Computed values

LiZrSiP (P4/nmm), (100) surface plane, 3.5 Å thick film / DFT (LDA) / calculated Eg (direct) 0.391 eV
rock-salt calcium monotelluride / DFT-PBE / calculated Eg (direct) 2.566 eV
rock-salt CaO (Fm-3m), (110) surface, 3.4 Å film / PBE0@PBE / calculated Eg (direct) 4.428 eV [experimental value: bulk CaO (Fm-3m): smallest direct gap = 7.08 eV (assigned to Γ though others put the least direct gap at X, at an unstated temperature)]
GaAl₂Sb₃ (Imm2), (010) surface plane, 19.8 Å thick film / HSE06@PBE / calculated Eg (direct) 1.520 eV
Si (Ia-3), (110) surface, 7.0 Å film, hydrogen-capped / DFT-HSE06 / calculated Eg (direct) 1.803 eV [experimental value: bulk Si (Ia-3): band gap = 0.03 eV (far-infrared transmission)]
3C-carborundum / DFT (LDA) / calculated Eg (direct) 4.526 eV [experimental value: smallest direct gap = 6.0 eV (3C, 298 K)]
germanium-I, (111) surface plane, 16.4 Å slab, dangling bonds saturated with H / DFT-r2SCAN / calculated Eg (direct) 0.592 eV
InGa2As3 (P3m1), (11-20) surface, 8.2 Å film / DFT-PBEsol / calculated Eg (direct) 1.088 eV
wurtzite AlSb (P63mc), (10-10) surface, 11.3 Å film / DFT (LDA) / calculated Eg (direct) 1.061 eV [experimental value: bulk AlSb (F-43m): smallest direct gap = 2.3 eV]
Zn₂PI (R3m), nanosheet, 1-layer slab / HSE06+D3(BJ) / calculated Eg (direct) 2.052 eV
HfSSe (P3m1) / DFT-r2SCAN / calculated Eg (direct) 1.883 eV
CdHgZnS₃ (P3m1) / HSE06@PBE / calculated Eg (direct) 1.509 eV
ScSbSTe2 (Cm), sheet, 1 layer / HSEsol / calculated Eg (direct) 1.145 eV
Ge2Sb2Te5 (Cm), (010) surface, 12.0 Å film / AM05 / calculated Eg (direct) 0.575 eV [experimental value: bulk Ge2Sb2Te5 (hexagonal, P-3m1): optical gap = 0.5 eV]
ordered CdSe₀.₅Te₀.₅ (R3m), (112̄0) surface plane, 6.7 Å thick film / HSE06@PBE / calculated Eg (direct) 2.143 eV
rock-salt CaSe (Fm-3m), (001) surface, 17.9 Å film / GLLB-SC / calculated Eg (direct) 4.324 eV [experimental value: bulk CaSe (Fm-3m): smallest direct gap = 4.9 eV (at an unstated temperature)]